DFT results

We ran r²SCAN0 on pyrite-type NiSe2 and found that its spin magnetic moment of Ni is 1.59 μB.
When Ni3S2 (R32) is calculated with LAK, the spin magnetic moment of Ni is 0.00 μB.
When orthorhombic Ruddlesden–Popper La4Ni3O10 (Cmce, orthorhombic) is calculated with r²SCAN+D3, the spin magnetic moment of Ni is 1.29 μB.
When Yb2Ni12P7 (P-6, hexagonal) is calculated with r²SCANh, the spin magnetic moment of Ni is 0.26 μB.
When trirutile NiTa2O6 is calculated with r²SCAN0, the spin magnetic moment of Ni is 1.76 μB. When it is measured, the ordered moment is 1.93 μB (tri-rutile, for Ni, 2 K, neutron powder diffraction).
When rutile NiF2 is calculated with HSE06, the spin magnetic moment of Ni is 1.76 μB. Measurements on it find an ordered moment of 2 μB (tetragonal, for Ni, 23 K).
We ran PBE+U on 1T-NiTe2 (P-3m1, trigonal) and found that its spin magnetic moment of Ni is 0.95 μB.
When MgNi3C (Pm-3m, cubic) is calculated with PBE+D3, the spin magnetic moment of Ni is 0.00 μB.
We ran PBEsol on LiNiPO4 (Pnma) and found that its spin magnetic moment of Ni is 1.52 μB. In the lab, it shows an ordered moment of 2.2 μB (olivine, for Ni).
We ran r2SCAN on LaNi12B6 (Cmc21, orthorhombic) and found that its spin magnetic moment of Ni is 0.00 μB.
When CdCl2-type NiI2 is calculated with revPBE+D3 (remark: D3 may have made this false), the spin magnetic moment of Ni is 1.21 μB. Experimentally, it has an ordered moment of 1.6 μB (for Ni, at 4.2 K).
When millerite (NiS) (R3m) is calculated with vdW-DF3-opt2, the spin magnetic moment of Ni is 0.00 μB. Experimentally, NiS (phase not stated) has an ordered moment of 1.7 μB (for Ni, antiferromagnetic phase, absolute moment).
When Ni3S4 (Fd-3m, cubic) is calculated with PBEsol, the spin magnetic moment of Ni is 0.00 μB.
When 6H-B Ba3NiSb2O9 is calculated with r²SCAN+rVV10, the spin magnetic moment of Ni is 1.61 μB.